- vacancy-ordered double perovskite rubidium hexachloroplatinate(IV): PBEsol minimum optical phonon frequency ω$_{min}$ at the Γ point (imaginary modes negative) 48.63 cm-1, one-third of the trace of the high-frequency dielectric tensor 3.355, static refractive index n(0) averaged over directions 1.832, n$_{e}$ − n$_{o}$ 0.000; vs lab value: refractive index = 1.817 (powder, at 589 nm, grain immersion in white light)